First-principles data

At the rVV10 level, Mo2TiS4Se2 (P-3m1) shows a V/N of 19.6 Å³ per atom.

At the PBEsol level, AlIr2TaSr (I-4m2) shows a V/N of 19.7 Å³ per atom.

At the PBEsol level, InAg3 (P-6m2) shows a V/N of 18.1 Å³ per atom. Experiment gives InAg3 (Pm-3m) a volume of 17.79 Å³/atom (diffraction).

At the LDA level, Zr4InC2S (P-6m2) shows a V/N of 16.2 Å³ per atom.

According to r²SCAN, Cu2CdGeS2Se2 (Fmm2) has a V/N of 21.4 Å³ per atom.

According to HSE06, magnetite (Fe3O4) (Fd-3m) (uniaxial [001] strain of -1.5%) has a V/N of 10.8 Å³ per atom. Experimentally, unstrained Fe3O4 (Fd-3m) has a volume of 10.53 Å³/atom (8 K, diffraction).

According to optPBE-vdW, CuTi2 (Fmmm) has a V/N of 15.5 Å³ per atom.

According to vdW-DF-cx, Ga2AlB2N5 (R3m) has a V/N of 9.1 Å³ per atom.

At the PET-MAD-S 1.6 (machine-learned potential) level, zincblende AlSb shows a V/N of 29.6 Å³ per atom. When it is measured, the volume is 28.86 Å³/atom (diffraction).

According to WC, Mg3BN3 (P4/mmm) (P4/mmm starting geometry) has a V/N of 10.9 Å³ per atom. Experimentally, Mg3BN3 (P63/mmc) has a volume of 12.46 Å³/atom (diffraction).

According to PET-OMAD-S+D3(BJ) (machine-learned potential), NbAlO4 (F-43m) (P = 2 GPa) has a V/N of 23.1 Å³ per atom.

At the PET-OMat-S (machine-learned potential) level, PbInScBr6 (P312) shows a V/N of 38.1 Å³ per atom.

According to r²SCAN+rVV10, ordered Zn0.75Cd0.25AlAsO (P1) has a V/N of 16.8 Å³ per atom.

According to r²SCAN, Ta3Sn (Pm-3n) has a V/N of 18.6 Å³ per atom. As measured, it has a volume of 18.36 Å³/atom (diffraction).

According to vdW-DF-C09, AgH4MoNO4 (I-4) has a V/N of 11.7 Å³ per atom.

At the SevenNet-l3i5 (machine-learned potential) level, Cs2GeF2Cl4 (I4/mmm) (biaxially strained by +3% in the (001) plane) shows a V/N of 30.9 Å³ per atom.

At the r²SCAN+SOC level, GaIn2As2Sb (P3m1) (uniaxial [0001] strain of -1.6%) shows a V/N of 28.5 Å³ per atom.

According to PBEsol, TlNO3 (R3m) has a V/N of 16.9 Å³ per atom. When TlNO3 (Pnma) is measured, the volume is 15.61 Å³/atom (300 K, diffraction).

According to vdW-DF2, ordered AlAs0.2Sb0.8 (Imm2) has a V/N of 31.2 Å³ per atom.

At the PBEsol level, La3CuSnSe7 (P63) (-1.5% uniaxial strain along [11-20]) shows a V/N of 25.3 Å³ per atom.

According to SevenNet-0 (machine-learned potential), Al5PdTi (P4/mmm) has a V/N of 16.5 Å³ per atom.

According to PET-OMAD-S (machine-learned potential), AlGaNSb (R3m) has a V/N of 17.6 Å³ per atom.

At the r²SCAN+rVV10 level, 3R-MoTe2 shows a V/N of 25.9 Å³ per atom. Measurements on MoTe2 (P63/mmc) find a volume of 24.96 Å³/atom (diffraction).

According to r²SCAN, PdNi3V2 (Pmm2) has a V/N of 11.9 Å³ per atom.

At the LDA level, Ag2MgGeSe4 (I-4) shows a V/N of 24.5 Å³ per atom.

According to r²SCAN, GaSr3O (Pm-3m) has a V/N of 26.9 Å³ per atom.

According to r²SCAN, CrB-type NiB has a V/N of 7.9 Å³ per atom. In experiments on it, the volume is 8.02 Å³/atom (diffraction).

According to r²SCAN, Hg4BeS4Se (R3m) has a V/N of 24.2 Å³ per atom.

According to r²SCAN, TiWSiGe3 (C2) has a V/N of 15.1 Å³ per atom.

At the r²SCAN level, famatinite Cu3SbS4 (I-42m) (-2% uniaxial strain along [100]) shows a V/N of 19.3 Å³ per atom. As measured, unstrained Cu3SbS4 (I-42m) has a volume of 19.55 Å³/atom (diffraction).

According to r²SCAN, SnTi2 (I4/mmm) has a V/N of 18.3 Å³ per atom. In the lab, SnTi2 (P63/mmc) shows a volume of 17.81 Å³/atom (diffraction).

According to TM, PtMoNb2 (Fm-3m) has a V/N of 16.5 Å³ per atom.